crystal, symmetry, measured, theory, volume [Å³ per atom]
Li4CdO3, "R-3m, #166", -, DFT (r2SCAN), 9.3
Ba3Sb2O8, R-3m, -, DFT (r2SCAN), 17.6
Mn3Sn(PO4)4, "Pm, #6", -, r2SCAN+U, 12.0
SrFeTi(PO4)3, "R3c, #161", -, r2SCAN+U, 13.1
rhombohedral BiFeO3, -, "volume 12.40 Å³/atom (10 K, diffraction)", DFT (r2SCAN), 12.4
β-Si3N4, -, "volume 10.40 Å³/atom (295 K, diffraction)", DFT (r2SCAN), 10.4
rosiaite-type PbSb2O6, -, volume 14.49 Å³/atom (diffraction), DFT (r2SCAN), 14.7
C12N2Br2F8, "P21/c, #14", "volume 13.56 Å³/atom (100 K, diffraction)", r2SCAN+D4, 13.4
Rh5AgZn6, "Immm, #71", -, DFT (r2SCAN), 13.6
Ti3Co2Ga3, "P-62m, #189", -, DFT (r2SCAN), 14.2
Ca6ZrS8, "Fm-3m, #225", -, DFT (r2SCAN), 24.1
antiperovskite Ca3TlN, -, -, DFT (r2SCAN), 23.8
Hf5AgBi3, P63/mcm, -, DFT (r2SCAN), 21.8
Ti2Nb2C3, "C2/m, #12", -, DFT (r2SCAN), 12.1
Ti5Zn2Ga, I4/mmm, -, DFT (r2SCAN), 15.9
NbCrAl, "Amm2, #38", -, DFT (r2SCAN), 15.0
Na2La(CO3)(PO4), "P21/m, #11", -, DFT (r2SCAN), 14.5
Be2TeSe, "R3m, #160", -, DFT (r2SCAN), 19.9
TiV2C3, "Immm, #71", -, DFT (r2SCAN), 9.3
Li2SnTe3, "Cc, #9", -, DFT (r2SCAN), 32.9
CaPdSn, "Pnma, #62", -, DFT (r2SCAN), 22.7
Mn2InGe, "I4mm, #107", -, DFT (r2SCAN), 17.8
Sr2Nb5O9, P4/mmm, "volume 12.91 Å³/atom (293 K, diffraction)", DFT (r2SCAN), 13.0
CaInO2Cl, "C2/m, #12", -, DFT (r2SCAN), 18.2